- hexagonal close-packed Mg: MEAM (force field) volume 23 Å³ per atom; vs measured: volume 23.24 Å³/atom (diffraction)